1. Mo-Zn compound MoZn$_3$ in Pm-3m: PBEsol rigidity modulus 88 GPa, Young's modulus of elasticity 222 GPa
2. Ca$_2$FeH$_6$ (calcium iron hydride) in Fm-3m: r2SCAN K$_0$ 63 GPa
3. Li-Er-Hg compound LiErHg$_2$ in Fm-3m: r2SCAN phonon-limited resistivity at 300 K along the most conductive direction (r2SCAN) 22.51 micro-ohm cm, maximum-to-minimum directional resistivity ratio from the r²SCAN functional 1.00, ρ$_{ph}$(77 K) from Ziman's formula with r2SCAN 5.07 micro-ohm cm, temperature coefficient of resistivity (TCR) due to electron-phonon scattering at 300 K, calculated with r2SCAN 0.343 % per K, Drude relaxation time at 300 K 5.6 fs, intraband plasma energy at the r2SCAN level 6.21 eV
4. Sr$_2$SnO$_4$ (strontium orthostannate) in Pbam: HSE06 calculated bandgap energy 4.13 eV; vs experiment: Sr2SnO4 (Cmce): optical gap = 4.6 eV (roughly, at an unstated temperature, by optical absorption)
5. Co-Ni-Be compound CoNi$_2$Be$_3$ in P-3m1, (10-12) surface, no spin: r2SCAN specific surface energy 2.93 J m⁻²
6. palladium gallium oxide Pd$_2$Ga$_2$O$_7$ in C2/m: r2SCAN volume per atom 11.6 Å3/atom
7. Co$_5$Si$_9$P in I-4: r2SCAN K$_0$ 197 GPa
8. InSnTe2 in P4/mmm, spin-orbit: if heavy: Eliashberg theory (on r2SCAN's linear response, with PBEsol's spin-orbit correction) r2SCAN superconducting coherence length in the clean limit, including any spin-orbit correction 105 nm, superconducting gap variation across the Fermi surface (r2SCAN, SOC-corrected where applicable) 39 %, r2SCAN λ⟨ω²⟩ with spin-orbit correction where applied 69 meV²
9. HfTiN2 in Fd-3m, (100) surface: r2SCAN specific surface energy 1.52 J m⁻²
10. marcasite-type ruthenium diarsenide in Pnnm: HSE06 calculated bandgap energy 0.95 eV; vs experiment: band gap = 0.69 eV (powder, temperature-dependent resistivity)
11. Sc-Rh-Al compound Sc$_3$Rh$_4$Al in P4/mmm: r2SCAN volume per atom 15.7 Å3/atom
12. magnesium palladium oxide MgPdO$_3$ in P-31c: r2SCAN+rVV10 volume per atom 10.5 Å3/atom